Calculated properties

- S in C2/m: DFT (PBEsol) V/N 16.8 Å³ per atom; vs measured: S (Fddd): volume = 26.15 Å³/atom (293 K, diffraction)
- Cd3Zn5 in Pmm2, at 12 GPa: DFT (LDA) V/N 14.7 Å³ per atom
- FeCoB₂ (iron cobalt boride) in P2₁/m, uniaxially strained by +3% along [001]: MACE-MPA-0 (machine-learned potential) V/N 7.9 Å³ per atom
- YTiO₃ (yttrium titanium oxide) in R3̄c: SevenNet-l3i5 (machine-learned potential) V/N 11.8 Å³ per atom; vs measured: YTiO3 (Pnma): volume = 11.47 Å³/atom (127 K, diffraction)